| Crystal | System | Functional | Mean atomic volume [A^3/atom] | measured |
|---|---|---|---|---|
| β-NbPt₃ | biaxial ε_∥ = -3.6%, (010) plane | PET-OMat-S (machine-learned potential) | 15.5 | unstrained NbPt3 (P21/m): volume = 15.35 Å³/atom (diffraction) |